DyCrO3 (Pnma): calculated and measured properties

Density. Calculations give 8.09 g/cm³ with r2SCAN+rVV10, 8.02 g/cm³ with DFT-r2SCAN, 7.99 g/cm³ with r2SCAN+U and 7.87 g/cm³ with DFT-PBE. Measurements give 7850 kg/m³, or 7.85 g/cm³.

Volume. Calculations give 11.36 Å³/atom with PBE+U, 10.77 Å³/atom with r2SCAN+rVV10, 10.91 Å³/atom with r2SCAN+U, 10.87 Å³/atom with DFT-r2SCAN and 11.08 Å³/atom with DFT-PBE. Measurements give 11.01 Å³/atom (diffraction).